DFT results

| Crystal | Symmetry | Case | Functional | Result | experiment |
|---|---|---|---|---|---|
| CuPt-ordered Ga₀.₅Al₀.₅As | - | - | M05 | calculated smallest direct gap 2.454 eV | - |
| half-Heusler SnAuSc | - | -3% uniaxial strain along [001] | HSE06 | calculated smallest direct gap 1.612 eV | - |
| NaIO3 | Pmn21 | - | DSH | calculated smallest direct gap 4.310 eV; median energy of the optical transitions 8.515 eV | - |
| WS2 | P63/mmc | on the lattice of WSe2 | MVS | calculated smallest direct gap 1.434 eV | unstrained WS2 (P63/mmc): smallest direct gap 1.97 eV (spectroscopic ellipsometry) |
| K2MgH3F | Immm | +2% biaxial strain in the (001) plane | DD-PBE0 | calculated smallest direct gap 6.724 eV | - |
| Ag2Ga2SeSTe2 | C2 | +1% biaxial strain in the (001) plane, other dimensions held | GW (G0W0 from r2SCAN) | calculated smallest direct gap 1.400 eV | - |
| Tl₂CdSiSe₄ | I4̄2m | on the lattice of MgTl2SiSe4 | HSE06 | calculated smallest direct gap 1.330 eV | - |
| ordered TlI₀.₅Cl₀.₅ | Amm2 | +1% biaxial strain in the (001) plane, other dimensions held | optB88-vdW | calculated smallest direct gap 1.715 eV | - |
| rock-salt BaO | Fm3̄m | at 0.5 GPa | HSE06 | calculated smallest direct gap 3.255 eV | BaO (NaCl type, Fm-3m) at ambient pressure: smallest direct gap 3.98 eV (single crystal, 2 K, direct gap at X point) |
| RbC₂N₂Br | C2/m | -1.5% biaxial strain in the (001) plane | evGW@r2SCAN | calculated smallest direct gap 9.356 eV | - |
| RuRb₂O₂Cl₄ | I4/mmm | - | LDA | calculated smallest direct gap 1.298 eV | - |
| Lu2Ag2Se3S | Cm | at 2 GPa | PBEsol | calculated smallest direct gap 1.516 eV | - |
| ordered CdSe₀.₆Te₀.₄ | Imm2 | +1.6% biaxial strain in the (010) plane | r2SCAN+D3(BJ) | calculated smallest direct gap 0.882 eV | CdSe0.6Te0.4 (hexagonal, P63mc): band gap 1.55 eV (film, optical absorption) |
| CdS | P4₂/mnm | -1.2% uniaxial strain along [110] | HSE06 | calculated smallest direct gap 2.005 eV | unstrained CdS (hexagonal, P63mc): band gap 2.42 eV |
| BeCsBrCl₂ | Cc | -1.2% uniaxial strain along [100] | r2SCANh | calculated smallest direct gap 6.539 eV | - |
| SrLiAs | P6̄m2 | on the lattice of LiBaAs | GW (G0W0 from PBEsol) | calculated smallest direct gap 1.326 eV | - |